DFT results

PET-OMat-S+D3(BJ) (machine-learned potential) predicts that AsGa₅P₂Sb₂ (#1) has a shear modulus (Hill average) of 38.71 GPa, a Young's modulus (Hill average) of 96.44 GPa, a highest zone-centre vibration of the computed cell of 352.3 cm⁻¹, an energy of mixing from Ga5P4As and Ga5Sb4As in the I-4 structure of 23.43 meV/atom, a Poisson's ratio (Hill average) of 0.246 and a Vickers hardness (empirical estimate) of 5.845 GPa.
GGA-PBEsol gives a beta-germanium nitride(0001) slab (7.7 Å thin film) an ionization energy of 6.0 eV.
vdW-DF predicts that a PdSi₂Ti(100) slab (#31) (5.9 Å thin film) has a work function of 4.5 eV.
r²SCAN predicts that a neutral native Ge interstitial in R8 germanium (#148) (32 atoms/cell) has a density of states within about 0.4 eV of the Fermi level of 0.233 states/eV per atom.
GGA-PBEsol predicts that a rock-salt rubidium hydride(110) slab (16.8 Å thin film) has a calculated smallest direct gap of 2.493 eV. When bulk RbH (Fm-3m) is measured, the optical gap is 4.91 eV (at an unstated temperature, by optical transmission).
PET-MAD-S 1.6 (machine-learned potential) gives Ti2SiGe (C2/m) (remark: without LO-TO splitting) a highest zone-center phonon frequency of 366 cm-1.
DFT-LDA gives GaInS₂ (#187) a calculated widest gap near the Fermi level of 0.751 eV and a calculated gap between filled and empty levels of 0.751 eV.
rev-vdW-DF2 predicts that Ag replacing Sn in O₄Pb₃Sn (#99) (substitution level 1/4) has a calculated widest gap near the Fermi level of 1.141 eV and a calculated gap between filled and empty levels of 0.000 eV.
PET-OMat-S (machine-learned potential) predicts that HfN₅Ti₄ (#87) has a formation energy of -1.8 eV/atom.
r²SCAN+D3(BJ) predicts that SSe₅Sn₃ (#8) has a volume of 26 Å³/atom.
GGA-PBEsol gives an AsSbSrZn₂(112̄0) slab (#156) (4.3 Å thin film) a surface energy of 0.5 J/m2.
GGA-PBEsol gives CoIn₂Li₃O₆ (#12) a density of 5.622 g/cm³, a mean distance to the nearest neighbour of 2.010 Å, a lattice constant a of 5.283 Å, a lattice constant b of 9.352 Å, a lattice constant c of 5.096 Å and a β of the conventional cell of 108.0 °.